| compound | symmetry | system | experimental value | method | remark | result |
|---|---|---|---|---|---|---|
| alpha-ferric oxide | R-3c | - | band gap = 2.2 eV (hematite) | AM05 | - | calculated band gap 0.3 eV |
| cubic strontium titanate | Pm-3m | - | electronic permittivity = 5.8 (powder, infrared reflectivity fit) | r2SCAN | - | electronic permittivity 5.64 |
| rock-salt KBr | Fm-3m | - | volume = 35.94 Å³/atom (diffraction) | PBE0 | - | volume 37 Å³/atom |
| YAg2 | I4/mmm | - | formation enthalpy = -79.8 kJ/mol, or -0.2757 eV/atom (high-temperature direct synthesis calorimetry) | r2SCAN | - | energy of formation -0.3 eV/atom |
| CaF2 | Fm-3m | - | zone-centre LO phonon = 472 cm⁻¹ (fluorite, 80 K) | PBE0 | - | highest phonon at Γ with LO-TO splitting 469 cm⁻¹; LO phonon at Γ 469 cm⁻¹ |
| rhombohedral chromium tribromide | - | - | highest zone-centre phonon = 278 cm⁻¹ (rhombohedral BiI3 type, single crystal, Raman spectroscopy) | PBE+D3 | D3 may have made this false; without LO-TO splitting | top optical phonon 295 cm-1 |
| RbOs2O6 beta-pyrochlore | - | - | - | rVV10 | - | spin moment of Os 0.00 μB |
| Au1 Hf2 | I4/mmm | - | a = 3.231, c = 11.606 Å (X-ray powder diffraction) | LAK | - | lattice constant a 3.267 Å; lattice constant c 11.848 Å |
| tetragonal TlInSe2 | I4/mcm | - | - | HSE06 | - | energy of formation -0.6 eV/atom |
| α-Sn | Fd-3m | - | C44 = 36.2 GPa (semiconducting form) | HSE06 | - | elastic constant C33 69.5 GPa; elastic constant C44 34.1 GPa; elastic constant C66 34.1 GPa |
| FeSi-type PdGa | - | - | volume = 14.68 Å³/atom (295 K, diffraction) | PET-OMat (a learned potential that was trained on PBE), at its own relaxed structure and not DFT's | - | volume 15 Å³/atom |
| spinel CdCr2O4 | Fd-3m | - | - | PBEsol+U, on the crystal relaxed again in that | the highest polar mode's | TO phonon at Γ 589 cm⁻¹ |
| antimony arsenide | R3m | - | a = 4.066, c = 10.889 Å (single crystal, 295 K, single-crystal X-ray diffraction) | r2SCAN+rVV10 | - | lattice constant a 4.056 Å; lattice constant c 10.891 Å |
| scacchite (MnCl2) | R-3m | - | a = 3.711 Å (hexagonal) | BLYP | it relaxed far from the starting structure | lattice constant a 3.786 Å; lattice constant c 31.288 Å |
| Ag1 La1 Sb2 | P4/nmm | - | - | revPBE+D3 | - | energy of formation -0.8 eV/atom |
| spinel cadmium ferrite | Fd-3m | - | - | BLYP | - | spin moment of Fe 3.61 μB |
| α-manganese(III) oxide | Pbca | - | - | optB88-vdW | in its own antiferromagnetic order | net moment 0.0 μB/atom |
| Cd1 Cs2 Se8 Sn3 | P212121 | - | volume = 33.44 Å³/atom (293 K, diffraction) | BLYP | it relaxed far from the starting structure | volume 44 Å³/atom |
| Cs2 Pd1 Se8 | I41/acd | - | - | r2SCANh | - | volume 34 Å³/atom |
| β-MnS | F-43m | - | - | vdW-DF2 | - | TO phonon at Γ 260 cm⁻¹ |
| perovskite potassium zinc fluoride | Pm-3m | geometry optimized with r2SCAN | refractive index = 1.53 (at 589 nm) | r2SCAN with independent particles and G0W0's gap, at long wavelengths | - | refractive index 1.43; birefringence 0.000 |
| H4B2O4 | P21/c | - | volume = 8.98 Å³/atom (273 K, diffraction) | HSE06+D3 | - | volume 9 Å³/atom |
| yttrium tritelluride | Cmcm | - | - | r2SCAN+D4 | - | volume 30 Å³/atom |
| Nb1 Ni2 Sn1 | Fm-3m | - | - | revPBE+D3 | - | energy of formation -0.3 eV/atom |
| Cs2Hg6S7 | P42nm | - | - | PBEsol | - | energy of formation -0.5 eV/atom |
| tetragonal sodium borohydride | P42/nmc | - | a = 4.354, c = 5.907 Å (tetragonal, 78 K, body-centred cell, X-ray diffraction) | HSE06 | - | lattice constant a 4.335 Å; lattice constant c 5.846 Å |
| chromium arsenide | Pnma | - | - | r2SCAN+D4 | - | elastic constant C33 154 GPa; elastic constant C44 105 GPa; elastic constant C66 56.9 GPa |
| cubic Laves phase ZrFe2 | - | - | - | vdW-DF2 | - | elastic constant C33 186 GPa; elastic constant C44 65.2 GPa; elastic constant C66 65.2 GPa |
| Cs2MgGe3Se8 | P212121 | - | band gap = 2.04 eV (orthorhombic) | HSE06+D3 | - | calculated band gap 2.4 eV |
| calcium magnesium silicide | Pnma | - | - | B3LYP | - | Debye temperature 496 K |
| Mg3 N4 Si1 Sr1 | I41/a | - | volume = 12.40 Å³/atom (293 K, diffraction) | LAK | - | volume 13 Å³/atom |
| zircon-type yttrium chromate(V) | - | - | - | PBE+U | - | energy of formation -2.8 eV/atom |